DFT results

We ran SevenNet-l3i5 (machine-learned potential) on SmPd2Ga2 in I4/mmm (+2% biaxial strain in the (110) plane) (remark: doubtful: it relaxed to a cell whose proportions differ from the given one's by over 8%) and found that its cell volume per atom is 19.5 A^3/atom. Experiment gives unstrained SmPd2Ga2 (I4/mmm) a volume of 18.52 Å³/atom (298 K, diffraction).